First-principles data

| Compound | Symmetry | Case | experiment | Method | Remark | Result |
|---|---|---|---|---|---|---|
| Cs3RbTlBr5 | P1 | - | - | hybrid DFT (HSE06) | doubtful | m_h* (harmonic average over directions) 1.808 m0 |
| stannite Cu2CdGeSe4 | I-42m | -3.6% biaxial strain in the (001) plane | unstrained Cu2CdGeSe4 (Pmn21): highest zone-centre phonon = 277 cm⁻¹ (powder, 295 K, micro-Raman) | DFT (PBEsol) | without LO-TO splitting | top zone-centre optical mode 270 cm⁻¹ |
| ZrTaTi2 | Fm-3m | - | - | optB88-vdW | - | atomic volume 18 Å^3/atom |
| Ti5Te | Cmmm | P = 8 GPa | - | optB88-vdW | - | calculated E_g 0.0 eV |
| GaAl4As2Bi3 | I-4m2 | - | - | vdW-DF-cx | doubtful: it includes the strain energy of another functional's geometry | enthalpy of formation 0.0 eV per atom |
| LaPtSb | F-43m | - | - | DFT-LDA | - | elastic stiffness constant C44 23.86 GPa; Poisson's ratio ν_H in the Hill approximation 0.353; isotropic aggregate V_P 3.836 km s⁻¹; transverse sound velocity v_t of the polycrystalline aggregate 1.829 km s⁻¹; θ_D from the mean sound velocity 208.8 K |
| Mg4Se3Te | Cm | - | - | DFT (r2SCAN) | - | atomic volume 28 Å^3/atom |
| HfRhPt | P63/mmc | - | - | HSE12s | - | calculated E_g 0.0 eV |
| SnSi7 | Pmm2 | fixed GeSi7 cell | - | hybrid DFT (HSE06) | - | calculated E_g 0.7 eV |
| SnGe4 | R3m | P = 6 GPa | - | DFT (r2SCAN) | - | average DOS within approximately ±0.2 eV of the Fermi level 0.023 states/eV per atom |
| MgCd2Zn2Te5 | Imm2 | - | - | DFT-LDA | - | CBM effective mass 0.09 m0 |
| TiTa2Mo | Fm-3m | - | - | DFT (PBEsol) | - | compression modulus 200 GPa |